Calculated properties

| formula | space group | case | measured | theory | remark | net spin moment [Bohr magnetons per atom] |
|---|---|---|---|---|---|---|
| beta-Ni₂As₂O₇ | C2/m | - | - | DFT (r2SCAN) | - | 0.00 |
| 1T-VS₂ | - | fixed CrS₂ cell | - | r2SCAN+rVV10 | - | 0.34 |
| VPtSi | F-43m | on the lattice of VCoSi | - | DFT (r2SCAN) | - | 0.32 |
| HgMnTe₂ | P4̄m2 | - | - | SCAN | - | 0.00 |
| Fe2Co3Pt3 | P-4m2 | -1.2% uniaxial strain along [001] | - | DFT-PBEsol | - | 1.49 |
| Cu₂MnBr₆ | - | two-dimensional crystal, biaxial strain ε∥ = +1.5% | - | DFT (LDA) | - | 0.33 |
| KMgNiO₆I | P312 | (0001) biaxial strain, ε∥ = +3.6%, ε⊥ = 0 | - | DFT (r2SCAN) | - | 0.20 |
| Mn₄GaAlC₂ | P6̄m2 | - | - | DFT-PBE | - | 0.87 |
| CoFe | R3̄m | - | CoFe (Pm-3m): net moment 2.42 μB/atom (at room temperature, by vibrating sample magnetometry, on an annealed powder) | DFT-PBE | - | 1.96 |
| Cu2CoSiS4 | I-42m | - | - | DFT-PBEsol | - | 0.00 |
| Mn2FeCo | Immm | +2.4% biaxial strain in the (001) plane | - | DFT (r2SCAN) | - | 2.81 |
| NiHfO3 | R3c | - | - | revPBE | - | 0.00 |
| Ba₂FeMoSe₆ | I4/m | - | - | DFT-PBEsol | doubtful | 0.19 |
| LiFeNbO₄ | Imma | +2.4% strain along [100], no Poisson relaxation | - | DFT (LDA) | - | 0.57 |
| WVSe4 | P-6m2 | -2.25% uniaxial strain along [1-100] | - | PBE+D3(BJ) | - | 0.14 |
| antiperovskite Cr₃PtN | - | (111) biaxial strain, ε∥ = +3.6%, ε⊥ = 0 | - | DFT-PBEsol | - | 0.38 |
| Ni₂ZrGeN₄ | Cm | fixed Pb₂ZrGeN₄ cell | - | DFT-PBEsol | - | 0.05 |
| MnTe | P6₃/mmc | at 3 GPa | - | DFT (r2SCAN) | - | 0.00 |
| Ba₂LaRuO₆ | R3̄ | at 5 GPa | - | DFT-PBEsol | - | 0.30 |
| Bi₂Mn₄O₁₁ | C2/m | - | - | DFT (r2SCAN) | - | 0.00 |
| MoV₃O₈ | C2/m | -1.5% biaxial strain parallel to (001) | - | DFT (r2SCAN) | - | 0.42 |
| MnFe₃ | C2/m | +1.5% [001] uniaxial strain | - | RPBE | - | 0.00 |
| La₂CoSnO₆ | Fm3̄m | at 5 GPa | - | DFT (r2SCAN) | - | 0.30 |
| CoNiO2 | C2/m | - | - | DFT-PBE | - | 0.00 |